Calculated properties

| crystal | symmetry | case | functional | remark | result | experiment |
|---|---|---|---|---|---|---|
| C40 TaSi$_{2}$ (10$\bar{1}$0) | P6$_{4}$22 | - | DFT-r2SCAN | - | E$_{surf}$ 2.40 J/m² | - |
| Ca$_{2}$Ru$_{2}$O$_{7}$ | Fd$\bar{3}$m | - | DFT-HSE06 | - | theoretical E$_{g}$ 0.84 eV | - |
| TaRu$_{3}$C | Pm$\bar{3}$m | - | revTPSS | - | crystallographic density D$_{x}$ 12.76 g/cc; DOS at E$_{F}$ 0.66 per eV per atom | - |
| RuSb$_{2}$O$_{6}$ | P4$_{2}$/mnm | double counting: following, bands: r2scan, kelvin: 600, wavelength: 633 | r²SCAN+DMFT at 600 K with no U on the anions, paramagnetic, from the conductivity under 0.5 eV | - | DMFT plasma frequency from the optical conductivity below 0.5 eV 1.55 eV | - |
| YTiTaO$_{6}$ | P3 | start: r²SCAN | GW (G₀W₀@r²SCAN) | - | theoretical E$_{g}$ 5.59 eV | - |
| K$_{2}$Ti$_{4}$O$_{9}$ | P2$_{1}$/m | - | r²SCAN+U | - | theoretical smallest direct gap 3.79 eV | K2Ti4O9 (C2/m): band gap = 3.54 eV (optical absorption edge) |
| Lu5YN4 | R-3m | - | DFT-PBEsol | the magnetic order is undecided | largest atom-resolved magnetic moment 0.33 Bohr magnetons; magnetisation μ$_{0M}$ 0.06 T; magnitude of the spin polarization at the Fermi level 5 %; min(E$_{non}$-FM) − E$_{FM}$ 0.0 meV per magnetic atom | - |
| Ca$_{11}$Bi$_{2}$O$_{11}$ | Pmna | - | r²SCAN, for the best-conducting or the mean polarisation | - | photon energy at which the imaginary part of the interband dielectric function reaches 1 (highest-conductivity polarization or polarization average) 0.37 eV | - |
| SiP | P$\bar{3}$m1 | carriers: holes | PBEsol, with HSE06's band energies | - | acoustic scattering fraction of the p-type resistivity ρ$_{ac}$/ρ (nearest 5%) 60 %; m*$_{DOS}$,h (HSE06 bands) 1.55 m_e | - |
| CdHfN2 | R-3m | - | DFT-HSE06 | - | theoretical E$_{g}$ 2.80 eV | - |
| K$_{2}$SeS$_{4}$ | C2/c | temperature: 300 | DFT-r2SCAN | - | lattice thermal conductivity along the most conductive direction at 300 K (BTE, r2SCAN) 0.84 W/m·K; isotope-pure κ$_{ph}$ at T = 300 K, averaged over directions (BTE, r2SCAN) 0.65 W/m·K; four-phonon contribution to the total scattering rate of heat-carrying phonons at 300 K (BTE, r2SCAN) 20.5 %; phonon mean free path at 50% cumulative lattice thermal conductivity at 300 K (BTE, r2SCAN) 5.9 nm; r2SCAN-BTE κ$_{l}$ ∥ a at 300 K 0.82 W/m·K; b-axis lattice thermal conductivity at 300 K from the Boltzmann transport equation with r2SCAN 0.57 W/m·K | - |
| MgGa(CN2)N | P3m1 | - | r²SCANh | - | magnetic moment 0.00 μ_B/atom | - |
| Ti4TaN3 | Cmcm | - | DFT-r2SCAN | - | magnetic moment 0.00 μ_B/atom | - |
| BiCdIn$_{2}$O$_{6}$ | R3 | - | DFT-r2SCAN | - | formation enthalpy -1.46 eV atom⁻¹ | - |
| ScMgB$_{4}$ | Pmma | - | isotropic Eliashberg theory in r²SCAN | - | isotropic Eliashberg T$_{c}$ (r2SCAN) 0.0 K | - |
| Na$_{4}$MgWO$_{6}$ | C2 | temperature: 300 | Boltzmann equation in r²SCAN | - | average lattice thermal conductivity at 300 K (r2SCAN) 4.03 W/m·K; lattice thermal conductivity along the least conductive direction at 300 K (BTE, r2SCAN) 3.44 W/m·K; κ$_{L}$ anisotropy (max/min) at 300 K from the r²SCAN phonon BTE 1.39; r2SCAN average phonon linewidth-to-frequency ratio at 300 K 3.0 %; relative coherence contribution to the lattice thermal conductivity at 300 K (BTE, r2SCAN) 8.39 % | - |
| chalcopyrite AgGaTe$_{2}$ | - | temperature: 300 | r²SCAN+rVV10 | - | lattice thermal conductivity along the most conductive direction at 300 K (BTE, r2SCAN) 1.60 W/m·K; isotope-pure κ$_{ph}$ at T = 300 K, averaged over directions (BTE, r2SCAN) 1.59 W/m·K; four-phonon contribution to the total scattering rate of heat-carrying phonons at 300 K (BTE, r2SCAN) 27.0 %; phonon mean free path at 50% cumulative lattice thermal conductivity at 300 K (BTE, r2SCAN) 45.0 nm; r2SCAN-BTE κ$_{l}$ ∥ a at 300 K 1.60 W/m·K; b-axis lattice thermal conductivity at 300 K from the Boltzmann transport equation with r2SCAN 1.60 W/m·K | thermal conductivity = 1 W/(m K) (chalcopyrite, 300 K) |
| TaGeSb | P4/nmm | - | r²SCAN+rVV10 | - | magnetic moment 0.00 μ_B/atom | - |
| WSiO$_{5}$ | C2/c | - | r²SCANh | - | electronic dielectric constant 4.15; lowest zone-centre optical mode frequency -224 cm-1; wavenumber of the highest vibrational mode at the Brillouin zone center with TO–LO splitting 1166 cm-1 | - |
| Cs6MgTl6Ge6 | R-3 | - | DFT-r2SCAN | - | crystallographic density D$_{x}$ 5.38 g/cc; energy relative to the most stable decomposition products 53 meV per atom; E$_{coh}$ 2.38 eV atom⁻¹ | - |
| RhBi3 | Pnma | - | r²SCAN+D4 | - | crystallographic density D$_{x}$ 11.17 g/cc; energy relative to the most stable decomposition products 49 meV per atom; DOS at E$_{F}$ 0.53 per eV per atom | density = 11.34 g/cm³ (powder, 293 K, annealed at 250 C, immersion in CCl4) |
| Fe$_{3}$Al$_{2}$B$_{2}$ | P2/m | - | DFT-r2SCAN | - | largest atom-resolved magnetic moment 1.84 Bohr magnetons; magnetisation μ$_{0M}$ 0.00 T; magnitude of the spin polarization at the Fermi level 0.00 %; min(E$_{non}$-FM) − E$_{FM}$ -67 meV per magnetic atom | - |
| NaLa$_{2}$BiSeS | P$\bar{3}$m1 | wavelength: 248 | HSE06 with independent particles | - | absorption coefficient α at λ = 248 nm from the HSE06 band structure 74.37 per μm; independent-particle optical dielectric constant from the HSE06 band structure 8.89 | - |
| MnRhO$_{4}$ | P$\bar{4}$2$_{1}$m | - | r²SCAN+U | - | theoretical E$_{g}$ 0.00 eV | - |